* trigonal Sr3Ti2ZrO9 [P-3m1]: DFT (PBEsol) formation energy from the elements -3.28 eV/atom
* tetragonal CsRbNa2S2 [P4mm]: PET-OMAD-S+D3(BJ) (machine-learned potential) VRH shear modulus G 12.70 GPa, Young's modulus E in the Hill approximation 32.92 GPa, C11 47.01 GPa, C12 10.65 GPa, C13 21.75 GPa, C33 39.39 GPa
* tetragonal WIr5Al4 [P4/mmm]: hybrid DFT (HSE06) cell volume per atom 13.5 A^3/atom
* hexagonal MnB2 (manganese diboride) [P63/mmc]: hybrid DFT (HSE06) magnetic moment per atom 0.99 μB/atom [measured: MnB2 (AlB2 type, P6/mmm): saturation moment per atom 0.0833 μB (bulk magnetic measurements)]
* SnGe [Cmc21]: DFT (r2SCAN) (remark: doubtful: two programs disagree under PBEsol) unit cell dimension b 8.055 Å
* tetragonal Nb2Ni3RhAl6 [I4mm]: r²SCAN+rVV10 cell volume per atom 13.6 A^3/atom
* rhombohedral AgH3N3C3O3Cl [R3m]: DFT (r2SCAN) computed smallest direct gap 4.521 eV
* trigonal Na2ThBr6 [P-31m]: DD-RSH-CAM computed smallest direct gap 7.088 eV
* orthorhombic FrRbKNaOBr2 [Imm2]: DFT (PBEsol) one-third of the trace of the high-frequency dielectric tensor 3.091, directionally averaged long-wavelength refractive index 1.758
* tetragonal Hf2NbC2N [I4mm], using the Hf2ZrC2N cell parameters: EV93 bulk resistivity × MFP, c direction 17.98 10⁻¹⁶ Ω m²
* SiGe3N4O2 [P1]: DFT-LDA (remark: doubtful: it includes the strain energy of another functional's geometry) mixing energy relative to Ge2N2O and Si2N2O in the Cc structure -5.003 meV per atom
* monoclinic In3Ga4SbAs6 [Cm]: GFN1-xTB (tight binding) cell volume per atom 25.1 A^3/atom
* monoclinic Sc6AsPS4 [C2/m]: DFT (r2SCAN) theoretical density 3.798 g/cm3, average nearest-neighbor distance 2.617 Å, unit-cell edge length a 19.35 Å, unit cell dimension b 3.732 Å, c-axis length 6.470 Å, lattice angle β of the conventional cell 109.5 degrees
* trigonal Zr6CN5 [P-31m]: vdW-DF-cx (remark: doubtful: it includes the strain energy of another functional's geometry) formation energy from the elements -1.94 eV/atom
* rhombohedral ordered GeS0.2Te0.8 [R-3m]: hybrid DFT (HSE06) computed energy gap 0.45 eV
* rhombohedral Pb2Ge2STe3 [R3m], biaxial ε_∥ = +3.6%, (0001) plane: RS-DDH computed energy gap 0.90 eV
* hexagonal PdNi5 [P-6m2]: DFT (PBEsol) bulk elastic modulus 219 GPa
* Li3Sb [Fm-3m]: RS-DDH computed smallest direct gap 3.091 eV [measured: Li3Sb (Fm-3m): smallest direct gap 3.1 eV (film, optical)]
* trigonal GaAl5N5P [P3m1], biaxial ε_∥ = +3%, (0001) plane: hybrid DFT (HSE06) computed energy gap 0.00 eV
* AlB4P3As2 [R3m], at 6 GPa: DFT (r2SCAN) unit-cell edge length a 3.344 Å, c-axis length 41.90 Å, theoretical density 3.842 g/cm3, average nearest-neighbor distance 1.997 Å
* tetragonal SrLaPd2 [P4/mmm]: DFT (r2SCAN) theoretical density 7.182 g/cm3, average nearest-neighbor distance 3.142 Å, unit-cell edge length a 3.716 Å, c-axis length 7.355 Å, average of the 14 shortest interatomic distances from the Sr site 3.505 Å
* tetragonal BaSr2Ga [P4/mmm]: MACE-MPA-0 (machine-learned potential) wavenumber of the lowest-lying optical phonon at the Brillouin zone centre (negative if imaginary) 40.80 cm-1
* monoclinic InGaAl2Sb2As2 [Cm]: r²SCAN+D3(BJ)-ATM formation energy from the elements -0.33 eV/atom
* cubic ZrFeRhGa [F-43m]: DFT-LDA cell volume per atom 14.0 A^3/atom